Computed values

rhombohedral Mg2Zn2S3Se [R3m]; HSE06 hybrid DFT; mean atomic volume 22.1 Å³/atom
trigonal InGaBi2 [P3m1]; DFT (PBEsol) (remark: metallic, and in good metals electrons carry most of the heat; the lattice part leaves out scattering by electrons, so may be too high); lowest zone-center optical phonon frequency (negative if imaginary) 18.60 1/cm; lattice thermal conductivity in the c direction at room temperature 1.808 W/(m K)
tetragonal Cs2BiOF5 [I4mm]; HLE17 (remark: doubtful); hole effective mass m_h* harmonically averaged over directions 5.203 m0
orthorhombic ScGaAl3N5 [Imm2]; HSE06+BSE; binding energy of the lowest Q = 0 exciton 0.333 eV; real part of the complex refractive index at 589 nm with excitonic effects 2.285
tetragonal LaNiN [P42/mmc]; DFT (PBEsol); bulk modulus B 138 GPa
alpha-tin monosulfide; vdW-DF-cx (remark: doubtful: it relaxed to a cell whose proportions differ from the given one's by over 8%); mean atomic volume 23.5 Å³/atom; vs experiment: volume 24.19 Å³/atom (diffraction)
tetragonal LuCo2Ge2 [I4/mmm], -1.5% uniaxial strain along [001]; r2SCAN meta-GGA (remark: without LO-TO splitting); top zone-centre optical mode 317 1/cm
SrPbSSe [R3m]; DFT (PBEsol); heat of formation -1.32 eV/atom
rhombohedral chromium silicon telluride [R-3], +0.8% uniaxial strain along [1-100]; r2SCAN+D3(BJ); lattice parameter a 6.835 Å; unit-cell edge length c 20.74 Å; crystallographic density D_x 5.524 g/cm³; average distance from each atom to its closest neighbor 2.521 Å; shortest Si nearest-neighbour distance 2.270 Å; distance from Si to its farthest first-shell neighbor 2.522 Å; vs experiment: unstrained CrSiTe3 (hexagonal, R-3): density 5.621 g/cm³ (calculated from X-ray cell); unstrained CrSiTe3 (layered rhombohedral, R-3): a = 6.772, c = 20.671 Å (hexagonal setting, powder XRD)
trigonal Cd2Ga2S5 [P-3m1]; r2SCAN+D3(BJ); heat of formation -0.84 eV/atom
trigonal Ti2SiMoC4 [P3m1]; PET-OMat-S (machine-learned potential); bulk modulus B 179 GPa
FePt5 [Cmmm]; PET-OMat-S (machine-learned potential); G_VRH 72.77 GPa; polycrystalline Young's modulus (Hill) 191.7 GPa; Hill-averaged Poisson ratio 0.317; longitudinal acoustic velocity (polycrystalline average) 3.797 km/s; shear sound speed (polycrystalline) 1.964 km/s; Debye temperature from elastic wave velocities 264.7 K